Computed values

orthorhombic La4NiC (010) (Cmcm), treated as non-magnetic | r²SCAN | vacuum work function: 2.45 eV
yellow-phase CsSnI3 (Pnma) | r2SCAN+rVV10 | mass density: 4.84 g cm⁻³ | signed distance to the hull of all other phases (positive above): -22 meV/atom | cohesive energy per atom: 2.79 eV/atom
Gd3Sc3OsPd2 (P-62m), interstitial H | r²SCAN | binding energy (BE) of one additional H atom: 0.40 eV | lattice volume expansion due to a single hydrogen interstitial: 3.3 Å3 | net cell magnetic moment change ΔM for one added H atom: 0.31 μ_B
CsMgPt5P2 (P4/mmm) | r2SCAN+rVV10 | mass density: 11.53 g cm⁻³ | signed distance to the hull of all other phases (positive above): -45 meV/atom | cohesive energy per atom: 5.20 eV/atom | electronic density of states at the Fermi level N(E_F): 0.34 per eV per atom
cubic CeO (Fm-3m) | GGA-PBE | atomic volume: 15.5 Å³ per atom
orthorhombic Pt2InSb (Pmmn) | r²SCAN | ΔE_f: -0.56 eV/atom
PbSi2O5 (Pmn21) | r²SCAN | mass density: 4.87 g cm⁻³ | signed distance to the hull of all other phases (positive above): 41 meV/atom | cohesive energy per atom: 5.87 eV/atom
H in Cu with 1000 ppm Ti at 136 °C and +1.5 GPa | VASP (PBEsol) (remark: positive pressure is hydrostatic tension) | migration energy barrier: 0.399 eV | trap binding energy: 0.0902 eV | log10(D_app [m²/s]): -11.28
As-doped Si with a dopant concentration of 5.7×10¹⁴/cm³ and +0.08% strain | effective-mass theory with HSE06 parameters and dopant level (remark: the next with an even envelope) | level spacing ΔE (ground to next level): 6.60 meV
cubic CsCaCl3 | a hybrid's calculation of manganese's light (HSE06 ΔSCF on r2SCAN+U's structure, scaled to measurement) | emission energy E_em of Mn²⁺: 2.25 eV
tetragonal Sc2Os (I4/mmm) | GGA-PBE | ΔE_f: -0.39 eV/atom
NbN on 1.4 nm HfO2 and 0.8 nm SiO2, oxygen plane with 1 C and 2 N, contact plane with 3 Hf and 1 Y, second plane with 4 C | Our DFT code (r2SCAN) | gate-source threshold voltage: -0.370 V | effective work function φ_eff: 3.83 eV
tetragonal TiSb2 (I4/mcm) | GGA-PBE | magnetic moment: 0.00 Bohr magnetons per atom
orthorhombic Nb3NiSi3 (Immm) | r²SCAN | ΔE_f: -0.69 eV/atom
YPd3S4 (Pm-3n) | r2SCAN+rVV10 | ΔE_f: -1.05 eV/atom
trigonal Ba2Y4Rh11 (P-3m1) | GGA-PBE | magnetic moment: 0.00 Bohr magnetons per atom
triclinic NH4Ge3O4(BO4) (P-1) | r²SCAN | ΔE_f: -1.52 eV/atom
NbC/AlN (14 ML)/GaN at −2% strain | GGA-PBEsol (remark: planes in order from the GaN) | sheet carrier density n_s: 19.4 10¹²/cm² | average potential barrier height: 1.89 eV | lowest buckling distance among the nitride planes: 0.59 Å | two-dimensional electron gas (2DEG) depth: 11.9 Å | intersubband spacing: 0.323 eV
pyrochlore Lu2Sn2O7 | r2SCAN (on a learned potential's structures, which DFT didn't relax again where its forces were small, with any size correction from that potential's own relaxations) | E_m(Cu_i): 1.65 eV
TlTiSbO6 (P312) | r²SCAN | mass density: 7.07 g cm⁻³ | signed distance to the hull of all other phases (positive above): 31 meV/atom | cohesive energy per atom: 4.84 eV/atom
orthorhombic BaMo2As2 (Immm) | r²SCAN | atomic volume: 22.1 Å³ per atom
UO3 (Pm-3m) | r²SCAN | magnetic moment: 0.00 Bohr magnetons per atom
monoclinic IrPS (100) (P2_1/c) | r²SCAN | specific surface energy: 1.51 J m-2
hexagonal LaCd3P3 (P6_3/mmc) | r2SCAN+rVV10 | signed distance to the hull of all other phases (positive above): -52 meV/atom
orthorhombic ErCoGe2 (110) (Cmcm) | RPBE | adsorption energy of CH3 calculated with the RPBE functional: 0.54 eV | E_ads(C) from RPBE: 2.20 eV | relative adsorption energy E_ad(C) − E_ad(CH3) at the RPBE level: 1.67 eV
orthorhombic Ba2Sc2O5 (Ima2) | r²SCAN | ΔE_f: -3.42 eV/atom
tetragonal NaAlSe2 (I4/mcm), As_Se | the study of a defect (r2SCAN, against HSE06's band edges) | ΔH_f of the defect at E_F = E_VBM + E_g/2 in its most favorable growth limit: 1.07 eV
inverse perovskite La3SnN | r²SCAN | mass density: 6.83 g cm⁻³ | signed distance to the hull of all other phases (positive above): -39 meV/atom | cohesive energy per atom: 5.11 eV/atom | electronic density of states at the Fermi level N(E_F): 0.63 per eV per atom
trigonal Pt2GeTe (P3m1) | r²SCAN | ΔE_f: -0.26 eV/atom
Ca2Pt2Cd (Immm), (101) surface | r²SCAN | specific surface energy: 1.01 J m-2
rhombohedral Sr3MgZrO6 (R-3c) | r²SCAN | atomic volume: 13.9 Å³ per atom
monoclinic MoS3 (P2_1/m) | HSE | computed smallest direct gap: 1.22 eV